yttrium gold silicide (Y3Au2Si) (No. 123)
functional: r2SCAN
mean atomic volume: 23 Å³/atom

ScYO3 (P21/m)
functional: B3LYP
mean atomic volume: 15 Å³/atom

Si3GeSn2 (No. 156)
functional: PET-OMat-S (machine-learned potential)
mean atomic volume: 26 Å³/atom

scandium indium gallium nitride (Sc3In2GaN6) (No. 156)
functional: rev-vdW-DF2
mean atomic volume: 14 Å³/atom

Sn-Cu compound SnCu (No. 166)
functional: r2SCAN
mean atomic volume: 19 Å³/atom
experimental value: SnCu (P63/mmc): volume 19.33 Å³/atom (diffraction)

PbTl2Se2O8 (No. 166)
functional: LDA
mean atomic volume: 15 Å³/atom

Pd3TeSe5 (No. 146)
functional: PBEsol
mean atomic volume: 20 Å³/atom

Ca-Zr-Ti-Pt compound CaZrTiPt2 (No. 119)
functional: r²SCAN+SOC
mean atomic volume: 22 Å³/atom

Ca4Co2NiPtN4 (No. 69)
functional: r2SCAN
mean atomic volume: 15 Å³/atom

V-Cr compound VCr (No. 15)
functional: HSEsol
mean atomic volume: 12 Å³/atom

Mg-Cu-Ag compound Mg6CuAg (No. 139)
functional: PBEsol
mean atomic volume: 19 Å³/atom

SrSi2 (P4332)
functional: LDA
mean atomic volume: 22 Å³/atom
experimental value: volume 23.04 Å³/atom (diffraction)

molybdenum titanium silicide (Mo2TiSi3) (No. 38), -1.5% strain applied along the [010] axis
functional: rev-vdW-DF2
mean atomic volume: 14 Å³/atom

tungsten zinc oxide (W2ZnO4) (No. 227), under biaxial strain of -2.25% in the (111) plane
functional: PET-MAD-S 1.6 (machine-learned potential)
mean atomic volume: 11 Å³/atom

yttrium iron gallium carbide (YFe2Ga2C) (No. 123)
functional: HSE06
mean atomic volume: 13 Å³/atom

Au-Zn compound Au2Zn3 (No. 166)
functional: PET-MAD-S 1.6 (machine-learned potential)
mean atomic volume: 15 Å³/atom